Calculated properties

ordered Ta0.5Nb0.5Sb (Imm2, #44) by DFT-PBE -> enthalpy of formation -0.05 eV per atom
hcp Ir (P63/mmc), -1.5% biaxial strain in the (11-20) plane by DFT-PBEsol -> DOS within ~0.2 eV of EF 1.194 states/eV per atom
Ruddlesden-Popper Sr2ZrO4 (I4/mmm, #139), [001] axis strained uniaxially by -2.4% by GLLB-SC (remark: doubtful) -> me* 0.62 m₀
RuO4 (C2/c, #15) by DFT (LDA) (remark: doubtful) -> harmonic mean of the directional hole effective masses 1.732 m₀
ordered In0.5Ga0.5Te, isolated sheet by GLLB-SC -> harmonic mean of the directional hole effective masses 2.247 m₀
Cd2ZnS2Se (Imm2, #44), under uniaxial strain of -3.6% in the [010] direction, other dimensions fixed by DFT-PBEsol -> strain energy 10.51 meV per atom, uniaxial tensile stress (negative in compression) -3.688 GPa
KPdIn (F-43m, #216), at 1.5 GPa by DFT-PBE -> DOS within ~0.2 eV of EF 0.519 states/eV per atom, ⟨vF⟩ 5.115 10⁵ m/s
Bi2Sb2Se3Te3 (Cm, #8), at 4.5 GPa by PET-MAD-S 1.6+D3(BJ) (machine-learned potential) -> volume 28.0 Å³ per atom
CsRbF2 (P4/mmm) by AM05 (remark: doubtful) -> harmonic mean of the directional hole effective masses 1.926 m₀
BiSbTe3 (Immm, #71) by DFT (LDA) -> volume 31.6 Å³ per atom
Au2In (P6_3/mmc, #194), at 10 GPa by DFT-r2SCAN -> unit-cell edge length a 4.684 Å, cell parameter along the c axis 5.617 Å, density 15.83 g/cm3, average nearest-neighbour interatomic distance 2.739 Å
ordered Na1.5Li0.5O (Pn-3m, #224) by DFT-r2SCAN -> me* 0.41 m₀
Sr2TiSnO6 (Fm-3m, #225), [110] axis strained uniaxially by +3% by DFT-PBEsol (remark: doubtful) -> me* 2.06 m₀
Sc2AlGaN4 (P3m1), -3.6% uniaxial strain along [1-100] by DFT-PBEsol -> me* 0.29 m₀
ε-FeSi (P2_13, #198) by DFT-r2SCAN -> volume 10.7 Å³ per atom
GeSi2C2Sn (Imm2, #44) by DFT-r2SCAN -> DOS within ~0.2 eV of EF 0.230 states/eV per atom
Hg3STe2 (P-3m1, #164) by r²SCAN+D3(BJ) -> DOS within ~0.2 eV of EF 0.438 states/eV per atom
ordered PbS0.75Se0.25 (R-3m, #166) by WC (remark: doubtful: it includes the strain energy of another functional's geometry) -> enthalpy of formation -0.56 eV per atom
La2ScAlO6 (P4/mmm, #123) by DFT-PBEsol -> lowest zone-centre optic mode frequency (negative when imaginary) -130.5 cm^-1, ε∞ (isotropic average) 5.260
YIn2AlO6 (R3) by DFT (LDA) -> me* 0.31 m₀
Mg8S3Se3Te2 (P3m1, #156) by HSE06@PBE -> computed VBM–CBM gap 2.28 eV
PbTiO2Se (P4/mmm, #123) by DFT-HSE06 (remark: doubtful: the step to a band edge, which was taken from another method's bands, may not hold here) -> computed smallest direct gap 0.551 eV
Cd3HgSe2Te2 (Pmm2, #25) by DFT (LDA) (remark: without LO-TO splitting) -> highest Γ-point phonon frequency 186 cm^-1
Cs2BaV4O12 (P4/mmm, #123) by DFT-PBEsol -> volume 19.4 Å³ per atom
Cu2YGaS4 (I-4, #82) by DFT (LDA) -> enthalpy of formation -1.02 eV per atom
gamma-GeTe (Pnma, #62) by r²SCAN+rVV10 -> bulk modulus B 25 GPa [expt.: GeTe (R3m): bulk modulus = 35 GPa (synchrotron powder XRD in a diamond anvil cell)]
ordered GeSe0.25Te0.75 (C2/m, #12) by DFT-PBEsol (remark: doubtful: the gap is so narrow that the bands may be inverted) -> me* 0.03 m₀
SrFe2HfO6 (P4/mmm, #123) by DFT-HSE06 -> net spin moment 1.00 μB/atom
AlB2-type ZrB2 (P6/mmm, #191) by PET-OMAD-S (machine-learned potential) -> elastic constant C44 222.7 GPa, Poisson's ratio (Voigt–Reuss–Hill average) 0.151, longitudinal wave speed cL in a polycrystal 8.885 km s⁻¹, vt (polycrystal) 5.698 km s⁻¹, θD^el 862.6 K [expt.: C44 = 247.5 GPa (single crystal, 300 K), Poisson's ratio = 0.14 (298 K), Debye temperature = 910 K]
ordered In0.5Sc0.5N (P3m1, #156) by r²SCAN+rVV10 -> me* 0.60 m₀
InBNP (P3m1) by TPSS (remark: doubtful: it includes the strain energy of another functional's geometry) -> enthalpy of formation 0.28 eV per atom
ordered Ga0.5Al0.5N (R3m, #160), under uniaxial strain of +1.5% in the [11-20] direction, other dimensions fixed by DFT-PBEsol (remark: without LO-TO splitting) -> highest Γ-point phonon frequency 697 cm^-1